Crystal  Space group  Method  Shear modulus [GPa]  Young's modulus [GPa]  Poisson ratio  Density [g/cm³]  Hydrostatic bulk modulus [GPa]  Universal anisotropy index  expt.
ZnNiGaO4  C2/c  r²SCAN+U  78.3  207  0.32  6.06  191  0.71  -
monoclinic magnesium tungstate  -  r2SCAN meta-GGA  67.1  175  0.30  6.89  148  1.1  density = 6.89 g/cm³, bulk modulus = 144 GPa (single crystal, high-pressure single-crystal diffraction of Macavei and Schulz)
C4H12Cu2F4N2O4  C2/c, no. 15  r²SCAN+rVV10  10.3  26.6  0.29  2.37  16.2  2.2  -
Y2WMoSi2C  Cm, no. 8  r2SCAN meta-GGA  80.6  205  0.27  7.10  149  0.68  -
MgZr4Co2In4  P2/m, no. 10  r2SCAN meta-GGA  49.0  124  0.27  7.17  89.7  0.30  -
C14H14N2O  P-1  r²SCAN+rVV10  5.8  15.2  0.30  1.38  11.8  2.4  -
HfCuAu  I4mm, no. 107  r2SCAN meta-GGA  43.1  119  0.38  14.6  159  6.6  -
Sr2MnAlS5  P1, no. 1  r2SCAN meta-GGA  27.4  69.1  0.26  3.44  48.1  0.52  -
MnNiRuSn  F-43m, no. 216  r2SCAN meta-GGA  72.4  191  0.32  9.53  177  1.0  -
TaMo3Fe8  P3m1  r2SCAN meta-GGA  111  283  0.27  9.61  204  0.04  -
Rh2ZnSn4  R-3m, no. 166  r2SCAN meta-GGA  31.9  85.7  0.34  8.50  90.5  0.57  -
Sr3Zn4Sn2  C2/m, no. 12  r2SCAN meta-GGA  28.1  68.3  0.22  5.23  36.0  1.6  -
Sc4TiCo5  P4/mmm, no. 123  r2SCAN meta-GGA  70.8  175  0.24  5.78  111  0.03  -
Sc3CoIr2  P-3m1  r2SCAN meta-GGA  74.0  191  0.29  9.81  151  0.02  -
Ba2CaB6O12  R-3, no. 148  r2SCAN meta-GGA  26.0  67.6  0.30  3.63  47.7  4.1  -
La3P2S  P-3m1, no. 164  r²SCAN+rVV10  47.3  119  0.25  5.26  80.4  0.95  -
ScCuAg  I4mm, no. 107  r2SCAN meta-GGA  43.1  114  0.32  7.16  105  1.5  -
La2PdCuSi2  P-6m2, no. 187  r2SCAN meta-GGA  41.8  109  0.30  6.32  90.3  0.06  -
CsSn  I41/acd, no. 142  r2SCAN meta-GGA  6.8  17.1  0.26  4.44  11.9  0.18  -
Y2Cu2Ag  P4/mbm, no. 127  r2SCAN meta-GGA  15.2  42.8  0.41  6.74  76.1  0.61  -
Bi6GeTe10  R-3m, no. 166  r²SCAN+rVV10  19.9  49.1  0.24  7.49  29.1  1.6  density = 7.769 g/cm³ (trigonal, from X-ray cell)
YHf2Ir2  I4/mmm  r2SCAN meta-GGA  35.4  98.5  0.39  12.7  148  0.87  -
Zn4V2O9  P-3c1, no. 165  r2SCAN meta-GGA  52.2  142  0.36  5.58  173  1.9  -
SrPdIn2Ge  I4mm  r2SCAN meta-GGA  29.0  76.0  0.31  6.98  65.0  0.20  -
UH4C8O6  P-1  r²SCAN+rVV10  11.9  31.0  0.31  3.31  16.2  16  -
ScIrSi3  I4mm, no. 107  r2SCAN meta-GGA  47.4  128  0.35  6.60  136  0.20  -
Ca3Mn2W2O12  P1, no. 1  r²SCAN+U  78.6  199  0.27  5.81  139  0.32  -
Pd9SnGe2  P4/mmm, no. 123  r2SCAN meta-GGA  55.7  151  0.36  11.1  174  0.54  -
Mo2Rh9Zn  P4/mmm, no. 123  r2SCAN meta-GGA  139  354  0.28  11.8  264  0.32  -
Sr5NbN4F2  Amm2  r2SCAN meta-GGA  28.7  75.4  0.31  4.58  66.4  0.60  -
CaPd4Si2  P42/mnm  r2SCAN meta-GGA  47.3  128  0.35  7.58  141  0.51  -
BaV2O2F8  P-1, no. 2  r²SCAN+rVV10  22.3  55.7  0.25  4.14  36.2  1.1  -